SiGe (Pmma), at 1 GPa by r2SCAN meta-GGA → volume 21.1 Å³/atom
AgHg2AlS4 (I-42m) by SCAN → computed smallest direct gap 0.799 eV
Cr2InGaO6 (Pm), using the Mo2InGaO6 cell parameters by GGA-PBEsol → mean distance to the nearest neighbour 1.942 Å, mean distance from the Cr site to its 6 nearest neighbours 2.083 Å
LaAuF6 (Fm-3m) by GGA-PBEsol → mean distance to the nearest neighbour 2.131 Å, lattice constant a 8.797 Å, mean distance from the La site to its 6 nearest neighbours 2.291 Å
Sn4PbGeSi2 (I-4) by vdW-DF-cx → volume 30.2 Å³/atom
kawazulite (Bi2Te2Se), ε_[1-100] = +3%, uniaxial by r2SCAN+D3(BJ) (remark: without LO-TO splitting) → highest zone-center phonon frequency 151 cm-1; vs measured: unstrained Bi2Te2Se (ordered tetradymite, quintuple layers Te-Bi-Se-Bi-Te, R-3m): highest zone-centre phonon = 154.6 cm⁻¹ (single crystal, 10 K, Raman scattering)
LiIr2 (Fd-3m) by MACE-MPA-0 (machine-learned potential) (remark: without LO-TO splitting) → highest zone-center phonon frequency 221 cm-1
Rb2SnCl6 (rubidium hexachlorostannate) (P-3m1) by evGW0@r2SCAN → computed band gap 5.74 eV; vs measured: Rb2SnCl6 (Fm-3m): optical gap = 4.42 eV (powder, diffuse reflectance)
Ga2AlAs3 (I-4m2), using the Ga2AlP3 cell parameters by r2SCAN0 → computed smallest direct gap 3.013 eV
MgCdZn2Se2S2 (C2), under biaxial strain of -2.25% in the (001) plane by HSE06 hybrid DFT → lowest optical phonon at the zone centre (negative if imaginary) 67.51 cm⁻¹
SrSbBiO6 (P312) by AM05 → volume 15.5 Å³/atom
Cs4In4PoTe3 (I4mm) by TASK → computed smallest direct gap 0.855 eV